According to HSE06, O6Sb2Zn (P-31m) has a calculated minimum direct energy gap of 3.75 eV, a theoretical density of 6.39 g cm⁻³ and an E_hull (compound itself excluded from the hull) of 68 meV/atom. In the lab, O6Sb2Zn (P42/mnm) shows a band gap of 3.31 eV (single crystal, 295 K, UV-vis absorption edge). In the lab, O6Sb2Zn (ordonezite, P42/mnm) shows a density of 6.64 g/cm³. According to r2SCAN, O5Ra2Tl2 (Cc) has a calculated minimum direct energy gap of 1.35 eV. According to HSE06, Ag2BaS4Si (I222) has a calculated minimum direct energy gap of 2.25 eV. As measured, Ag2BaS4Si (I-42m) has a smallest direct gap of 2.7 eV (powder, diffuse reflectance). At the HSE06 level, F6KLuTl2 (Fm-3m) shows a calculated minimum direct energy gap of 5.98 eV, a theoretical density of 6.03 g cm⁻³ and an E_hull (compound itself excluded from the hull) of 38 meV/atom. At the HSE06 level, NaBH4 (F-43m) shows a calculated minimum direct energy gap of 7.97 eV. At the HSE06 level, CaCuP (P63/mmc) shows a calculated minimum direct energy gap of 1.52 eV, a theoretical density of 4.01 g cm⁻³ and an E_hull (compound itself excluded from the hull) of -143 meV/atom. At the PBE+U level, La2MgNiO6 (R-3) shows a calculated minimum direct energy gap of 1.45 eV. According to HSE06, rocksalt HoN (remark: 4f levels left out) has a calculated minimum direct energy gap of 1.32 eV. Measurements on HoN (Fm-3m) find a smallest direct gap of 1.48 eV (film, optical spectroscopy). According to HSE06, ordered BiI0.5Br0.5 (C2/m) has a calculated minimum direct energy gap of 1.05 eV. As measured, BiI0.5Br0.5 (alloy, C2/m) has a band gap of 0.1 eV (77 K, laser ARPES on cleaved). At the r2SCAN level, Na2CdH4 (Fddd) shows a calculated minimum direct energy gap of 4.06 eV. According to HSE06, ClCuTe (C2) has a calculated minimum direct energy gap of 1.52 eV. In experiments on ClCuTe (I41/amd), the optical gap is 1.4 eV (single crystal, 298 K, spectral reflectance). According to HSE06, Al2MgP2 (R-3m) has a calculated minimum direct energy gap of 2.34 eV. According to r2SCAN+rVV10, Ag2AuIS (P21) (without spin polarization) has a calculated minimum direct energy gap of 1.75 eV. At the HSE06 level, WMoO6 (R3) shows a calculated minimum direct energy gap of 3.59 eV. At the HSE06 level, FFeH2O2 (Cc) shows a calculated minimum direct energy gap of 4.07 eV. At the HSE06 level, Cs2LaLiSb2 (P-4m2) shows a calculated minimum direct energy gap of 2.17 eV. At the HSE06 level, monoclinic Gd2O3 (C2/m) shows a calculated minimum direct energy gap of 5.50 eV and a theoretical density of 8.31 g cm⁻³. When it is measured, the optical gap is 5.1 eV (roughly, at an unstated temperature, by electron energy-loss spectroscopy, on a thinned polycrystal) and the density is 8.298 g/cm³ (monoclinic). According to r2SCANh, chalcopyrite N2NaP (I-42d) has a calculated minimum direct energy gap of 6.25 eV and a theoretical density of 3.19 g cm⁻³. According to PBE, K2P2Pd (Cmcm) has a calculated minimum direct energy gap of 1.08 eV. According to HSE06, Rb2SiTe3 (C2/m) has a calculated minimum direct energy gap of 1.75 eV. At the HSE06 level, B2NbO8Ta (I-4m2) shows a calculated minimum direct energy gap of 4.60 eV. At the HSE06 level, BaPb2F6 (P4mm) shows a calculated minimum direct energy gap of 4.94 eV. According to HSE06, BaS3Ti (P21) has a calculated minimum direct energy gap of 0.72 eV. As measured, BaS3Ti (quasi-1D hexagonal, P63cm) has a band gap of 0.35 eV (polarised infrared transmission). According to HSE06, CoMnS2 (Pmc21) has a calculated minimum direct energy gap of 2.53 eV.